zinc-blende BAs, 12 GPa by GGA-PBEsol -> volume 12.7 Å³ per atom [measured: BAs (F-43m) at ambient pressure: volume 13.63 Å³/atom (diffraction)]
AlN, -0.75% (0001) biaxial strain by PET-MAD-S 1.6+D3(BJ) (machine-learned potential) -> mean lattice thermal conductivity at 300 K 299.9 W/(m K), lattice thermal conductivity across the c axis at 300 K 304.5 W/(m K), lattice thermal conductivity along the c axis at 300 K 290.6 W/(m K), mean lattice thermal conductivity at 300 K with a single isotope of each element 300.3 W/(m K) [measured: unstrained AlN (P63mc): thermal conductivity 260 W/(m K) (ceramic, >99.8% purity), thermal conductivity 170 W/(m K) (packaging ceramic), thermal conductivity 260 W/(m K) (substrate ceramic)]
LiRuAl2 [Fm-3m] by GGA-PBEsol -> volume 13.4 Å³ per atom
HfSiC2 [P-4m2], -0.75% (001) biaxial strain by r²SCAN -> volume 12.9 Å³ per atom
LiISe3 [P63] by SevenNet-0 (machine-learned potential) -> energy of formation -0.37 eV per atom
InScN2 [R-3m] by LDA -> elastic Debye temperature 609.9 K
half-Heusler ScNiSb [F-43m], +0.5% biaxial strain in the (111) plane by GGA-PBEsol -> lowest optical phonon at the zone centre (negative if imaginary) 201.0 cm⁻¹, mean lattice thermal conductivity at 300 K 14.38 W/(m K), lattice thermal conductivity across the c axis at 300 K 14.23 W/(m K), lattice thermal conductivity along the c axis at 300 K 14.69 W/(m K), mean lattice thermal conductivity at 300 K with a single isotope of each element 14.82 W/(m K) [measured: unstrained ScNiSb (F-43m): thermal conductivity 8.1 W/(m K) (295 K, measured total)]
rock-salt ScS [Fm-3m] by GGA-PBEsol -> volume 17.0 Å³ per atom [measured: volume 17.23 Å³/atom (diffraction)]